## ZnAuGaO4 in R3m
DFT-PBEsol results
lattice constant a: 3.383 Å
lattice constant c: 24.89 Å
density: 7.998 g/cm³
mean distance to the nearest neighbour: 1.999 Å

## Ti2NbCN2 in #38, -0.5% biaxial strain in the (100) plane
PET-OMAD-S (machine-learned potential) results
volume: 10 Å³/atom

## Li2PbNb2O7 in I4/mmm
SevenNet-l3i5 (machine-learned potential) results
formation energy: -2.2 eV/atom

## AuBiTeSe in R3m
revPBE results
volume: 28 Å³/atom

## HfZrO4 in #115, +0.8% uniaxial strain along [001]
DFT-PBE results
energy relative to the unstrained cell: 0.452 meV/atom
uniaxial stress, positive in tension: 1.931 GPa

## LiSbSe2 in #8, -3% biaxial strain in the (001) plane
PET-OMAD-S (machine-learned potential) results
volume: 22 Å³/atom

## Ga4Al2P5Sb in #8, +0.8% biaxial strain in the (010) plane
DFT-PBEsol results
remark: doubtful
electron effective mass: 0.35 m_e

## Cs3RbPt2Cl12 in #115, +2.25% shear strain between [001] and [100]
DFT-PBE results
lowest optical phonon at the zone centre (negative if imaginary): 30.61 cm⁻¹
mean electronic relative permittivity: 2.946
long-wavelength refractive index (mean over directions): 1.716

## ScLuTa2O8 in #3
SCAN results
remark: doubtful: the cell isn't fully relaxed
hole mass (harmonic mean over directions): 2.326 m_e

## TiO2(B), +1% uniaxial strain along [010]
GFN1-xTB (tight binding) results
remark: doubtful
electron effective mass: 2.50 m_e
expt.: unstrained TiO2 (anatase, I41/amd): electron mass = 1 m_e (approximate)

## rock-salt HfN in Fm-3m, at 4 GPa
DFT-PBE results
volume: 12 Å³/atom
expt.: HfN (Fm-3m) at ambient pressure: volume = 11.53 Å³/atom (diffraction)

## WMo3S8 in #25, +2% biaxial strain in the (010) plane
rev-vdW-DF2 results
hole mass (harmonic mean over directions): 0.677 m_e
energy relative to the unstrained cell: 11.49 meV/atom
mean in-plane stress, positive in tension: 5.155 GPa

## MnCoSe in #216
DFT-PBE results
magnetic moment: 1.3 μB/atom

## RhNiAl2 in #123, at 3 GPa
DFT-PBE results
volume: 13 Å³/atom

## CuGaO2 in #156
PW91 results
magnetic moment: 0.0 μB/atom

## Cs4ZrGeCl12 in #166
PET-OMat-S (machine-learned potential) results
elastic constant C44: 3.92 GPa
Poisson's ratio (Hill average): 0.298
longitudinal speed of sound in a polycrystal: 2.152 km/s
transverse speed of sound in a polycrystal: 1.155 km/s
elastic Debye temperature: 118.7 K